Crystal  Space group  System  Functional  Remark  Result  lab value
CaCuF$_4$  I4/mcm, tetragonal  -  GGA-PBE  -  largest atomic spin magnetic moment 0.714 μ_B  -
FeLa$_2$LiO$_6$  R$\bar{3}$, rhombohedral  -  r²SCAN  -  largest atomic spin magnetic moment 2.545 μ_B  -
Hg2Zn3S2Se3  Cm  neutral Hg vacancy (next to 1 S and 3 Se), 30-atom cell  revPBE  -  largest atomic spin magnetic moment 0.000 μ_B  -
InFe3O4Cl4  -  sheet  GGA-PBE  not the ground state  largest atomic spin magnetic moment 3.644 μ_B  -
CaO$_{12}$Ru$_2$Sc$_2$Sr$_3$  R3, rhombohedral  -  GGA-PBE  -  largest atomic spin magnetic moment 1.947 μ_B; mixing energy relative to Sr$_2$ScRuO$_6$ and Ca$_2$ScRuO$_6$ in the R$\bar{3}$ structure 5.031 meV per atom  -
CdCl2-type I$_2$Ni  R$\bar{3}$m, rhombohedral  free-standing 2D crystal, 3 ML  rev-vdW-DF2  not the ground state  largest atomic spin magnetic moment 1.202 μ_B  -
ordered NiCl$_{1.5}$Br$_{0.5}$  C2/m, monoclinic  free-standing 2D crystal, 1 monolayer  rev-vdW-DF2  -  largest atomic spin magnetic moment 1.425 μ_B  -
rhombohedral Cl$_3$Cr  R$\bar{3}$, rhombohedral  -  r²SCAN  -  largest atomic spin magnetic moment 2.958 μ_B  ordered moment = 2.86 μB (for Cr, at 5.5 K, by neutron diffraction, on a single crystal)
LiSnCl3  R3c  Mg substituting for Li, 1 in 6  GGA-PBE  doubtful  largest atomic spin magnetic moment 0.361 μ_B  -
Ag$_3$Cu$_4$Ni  Cm, monoclinic  -  PW91  doubtful  largest atomic spin magnetic moment 0.002 μ_B  -
NiO  Fm$\bar{3}$m, cubic  -  r²SCAN  not the ground state  largest atomic spin magnetic moment 1.700 μ_B  ordered moment = 2 μB (rock salt, for Ni)
Co$_4$Fe$_3$  I4mm, tetragonal  Pd$_\text{Co}$ (site 3 of 4), 25% Pd doping  GGA-PBEsol  -  largest atomic spin magnetic moment 2.710 μ_B  -
CrF$_2$  P2$_1$/c, monoclinic  -  GGA-PBEsol  -  largest atomic spin magnetic moment 3.027 μ_B  ordered moment = 3.96 μB (distorted rutile, for Cr)
Suzuki-type Cl$_8$MnNa$_6$  -  V$_\text{Cl}$ (q = 0) (6-fold site), 30 atoms per supercell  GGA-PBEsol  -  largest atomic spin magnetic moment 4.291 μ_B  -
LiNbO3-type FeO$_3$Sc  R3c, rhombohedral  -  GGA-PBE  -  largest atomic spin magnetic moment 3.699 μ_B  ordered moment = 3.71 μB (for Fe, 5 K, neutron powder diffraction)
rhombohedral Bi$_2$FeAlO$_6$  R3  -  r²SCAN  not the ground state  largest atomic spin magnetic moment 4.101 μ_B  -
(1 1 0)-oriented FeMn surface  Pm$\bar{3}$m, cubic  5.9 Å thick film  GGA-PBEsol  doubtful  largest atomic spin magnetic moment 2.149 μ_B  -
Al$_2$B$_3$N$_5$  R3m, rhombohedral  V$_\text{B}$ (q = 0) (site 3 of 3), 40 atoms per supercell  GGA-PBEsol  -  largest atomic spin magnetic moment 0.226 μ_B  -
AsMn$_2$PS$_6$  -  free-standing 2D crystal  r²SCAN  doubtful: the result may owe much to the strain of another method's geometry  largest atomic spin magnetic moment 3.626 μ_B  -
CuFeHf2O6  R3  -  r²SCAN  -  largest atomic spin magnetic moment 3.890 μ_B  -
(11$\bar{2}$0)-oriented O$_3$SbTi surface  R3m, rhombohedral  5.6 Å thick film  GGA-PBEsol  -  largest atomic spin magnetic moment 0.321 μ_B  -
Co2FeSi  Fm-3m  -  GGA-PBEsol  -  largest atomic spin magnetic moment 2.649 μ_B  ordered moment = 2.6 μB (L2_1 full Heusler, for Fe, 300 K, XMCD at L2)
ordered Si$_{0.5}$Ge$_{0.5}$  R$\bar{3}$m, rhombohedral  V$_\text{Ge}$ (q = 0), 64 atoms per supercell  PBE0  -  largest atomic spin magnetic moment 0.194 μ_B  -
B4 OZn  -  N$_\text{O}$, 12.5% N doping  r²SCAN  -  largest atomic spin magnetic moment 0.384 μ_B  -
CrBr3  R-3  sheet, 1 layer  HSEsol  -  largest atomic spin magnetic moment 3.105 μ_B  -
AsBrV  P3m1, trigonal  -  HSEsol  -  largest atomic spin magnetic moment 1.239 μ_B  -
CdCl2-type Cl$_2$Co  R$\bar{3}$m, rhombohedral  free-standing 2D crystal, 2 ML  PBE+U  -  largest atomic spin magnetic moment 2.654 μ_B  -
GeSc$_2$Te$_4$  -  Sb$_\text{Ge}$ in a sheet, 1 of 4 replaced  r²SCAN  -  largest atomic spin magnetic moment 0.230 μ_B  -
Hf$_2$O$_8$TiV  Cmm2, orthorhombic  -  GGA-PBEsol  -  largest atomic spin magnetic moment 0.918 μ_B  -
monoclinic Ge$_2$In$_2$O$_7$  -  N$_\text{O}$ (site 3 of 3), 1 of 21 replaced  r²SCAN  doubtful  largest atomic spin magnetic moment 0.616 μ_B  -
rutile MnF2  P42/mnm  (001) surface, 5.0 Å film  GGA-PBEsol  not the ground state; doubtful: differences from other cells or methods may come from unequal k-meshes, smearings or other settings  largest atomic spin magnetic moment 3.964 μ_B  -
Al$_2$NbO$_8$Ta  Pnc2, orthorhombic  W$_\text{Ta}$, 1 of 4 replaced  r²SCAN  doubtful: differences from other cells or methods may come from unequal k-meshes, smearings or other settings  largest atomic spin magnetic moment 0.396 μ_B  -